Calculated properties

N8 Si3 Ti3 (P6̄) was studied in MACE-MPA-0 (machine-learned potential), where its average volume per atom equals 12.1 Å3/atom. Cd1 S1 Sn1 Te1 (P4/mmm) was studied in DFT-PBE, where its average volume per atom equals 27.2 Å3/atom. AgCo4InS8 (F-43m) (at 4 GPa) was studied in DFT-PBE, where its average volume per atom equals 16.4 Å3/atom. Ru2 S2 Se1 Sn1 (Pc) (+1% uniaxial strain along [010]) was studied in DFT-PBEsol, where its average volume per atom equals 17.5 Å3/atom. In the lab, NiZn (Pm-3m) shows a volume of 12.30 Å³/atom (diffraction). β-NiZn (Pm3̄m) was studied in DFT-PBEsol, where its average volume per atom equals 11.5 Å3/atom. As2 Ga3 P1 (I4̄m2) was studied in DFT-PBE, where its average volume per atom equals 22.7 Å3/atom. Within PET-OMat-S (machine-learned potential), ordered Sn₀.₂Si₀.₈ (R3̄m) is found to have an average volume per atom of 23.2 Å3/atom. ordered Ga₀.₅Al₀.₅P (R3m) (+1% biaxial strain in the (11-20) plane) was studied in DFT-PBE, where its average volume per atom equals 21.2 Å3/atom. Within MACE-MPA-0 (machine-learned potential), C1 Hf3 N4 Zr2 (Immm) (+1.2% biaxial strain in the (001) plane) is found to have an average volume per atom of 12.2 Å3/atom. Within DFT-PBEsol, Ga3As2N5 (I-4m2) is found to have an average volume per atom of 12.9 Å3/atom. Measurements on AlCuO2 (P63/mmc) find a volume of 9.99 Å³/atom (diffraction). Within DFT-PBE, 2H delafossite AlCuO₂ is found to have an average volume per atom of 10.3 Å3/atom. Se1 Si1 Zn3 (P3m1) was studied in DFT-r2SCAN, where its average volume per atom equals 20.4 Å3/atom. Within DFT-PBE, Co1 Ru2 Ta1 (P4/mmm) is found to have an average volume per atom of 13.9 Å3/atom. Within SevenNet-0 (machine-learned potential), Hf1 N6 Ti4 Zr1 (C2/m) (+2.4% uniaxial strain along [001]) is found to have an average volume per atom of 10.5 Å3/atom. Within rigid-ion Morse (force field), ordered SrZr₀.₅Ti₀.₅O₃ (I4/m) (+3% biaxial strain in the (110) plane) is found to have an average volume per atom of 13.6 Å3/atom. Within MACE-MPA-0+D3(BJ) (machine-learned potential), Ga1 O3 Sc1 (R3c) is found to have an average volume per atom of 10.7 Å3/atom.